Calculated properties

NaGaS2 (P-3m1) by HSE -> calculated band gap 2.6 eV
LaAgZnAs2 (#156), on the lattice of LaAgZnP2 by GGA-PBEsol -> calculated band gap 0.2 eV
Y2AgSi (#38) by GGA-PBEsol -> bulk resistivity at room temperature 57 μΩ·cm
Sr2BiO2 (#139) by HSE -> DOS within ~0.2 eV of E_F 0.385 states/eV per atom
Hf3Au2 (#139) by optB86b-vdW -> DOS within ~0.2 eV of E_F 1.042 states/eV per atom
CsNdS2 (#194) by PBEsol+U -> cell volume per atom 30 Å³ per atom
KCs2P (#225) by optPBE-vdW -> lowest zone-center optical phonon frequency (negative if imaginary) 58.73 cm^-1
BaHSBr (#186) by HSE -> ΔE_f -1.6 eV/atom
NaZn2GaO4 (#121), +2% biaxial strain in the (110) plane, other dimensions held by DFT-LDA -> calculated band gap 1.6 eV
Mg2CdO3 (#71) by GGA-PBEsol -> ΔE_f -2.1 eV/atom
Pb2Sn3HgS6 (#8) by vdW-DF-cx -> average electron effective mass 0.22 m_e
Mg2ZrO4 (Pbam) by DFT-LDA (remark: doubtful: it includes the strain energy of another functional's geometry) -> ΔE_f -3.3 eV/atom
Ga2SbSe4 (#87) by r²SCAN -> density 5.095 g cm⁻³, nearest-neighbor distance averaged over all atoms 2.497 Å, a-axis lattice constant 7.692 Å, unit cell dimension c 6.358 Å, ⟨d⟩ from the Se site to its 2 NNs 2.430 Å
BaSeBr (#71) by PBEsol+D3(BJ) -> one-third of the trace of the high-frequency dielectric tensor 3.900, orientationally averaged refractive index in the long-wavelength limit 1.975
2H-BaNiO3 (#194), -3% uniaxial strain along [0001] by r²SCAN -> cell volume per atom 13 Å³ per atom [experiment: unstrained BaNiO3 (P63/mmc): volume = 13.20 Å³/atom (diffraction)]
Hf2ZrSSe5 (#8), +2% biaxial strain in the (001) plane by MACE-MPA-0+D3(BJ) (machine-learned potential) (remark: without LO-TO splitting) -> ω_max(Γ) 276 cm^-1
KAlSiO4 (I-4), +2.4% biaxial strain in the (110) plane by MACE-MPA-0 (machine-learned potential) -> cell volume per atom 16 Å³ per atom [experiment: unstrained KAlSiO4 (P63): volume = 14.35 Å³/atom (diffraction)]
Gd3ScC (Pm-3m), on the lattice of Gd3ScO by GGA-PBEsol (remark: doubtful) -> net spin moment 4.5 μ_B/atom
PdF4 (#43), +1.6% biaxial strain in the (001) plane by r²SCAN -> calculated band gap 1.3 eV
Ba2CaSe3 (P-3m1) by PET-OMAD-S (machine-learned potential) -> ΔE_f -2.0 eV/atom
BeAg2TiSe4 (#82) by GGA-PBEsol -> average electron effective mass 1.01 m_e
PdNiGe (#129) by PET-OMat-S (machine-learned potential) -> cell volume per atom 14 Å³ per atom
KCdP (#194) by r²SCAN -> direction-averaged hole mass m_h (harmonic mean) 0.140 m_e
HgZnSe2 (#122) by PET-OMAD-S (machine-learned potential) -> lowest zone-center optical phonon frequency (negative if imaginary) 31.33 cm^-1, direction-averaged lattice contribution to the thermal conductivity at 300 K 1.392 W m-1 K-1, lattice thermal conductivity perpendicular to the c axis at 300 K 1.395 W m-1 K-1, κ_L along the c axis at 300 K 1.385 W m-1 K-1, directionally averaged lattice thermal conductivity at 300 K without isotope scattering 1.399 W m-1 K-1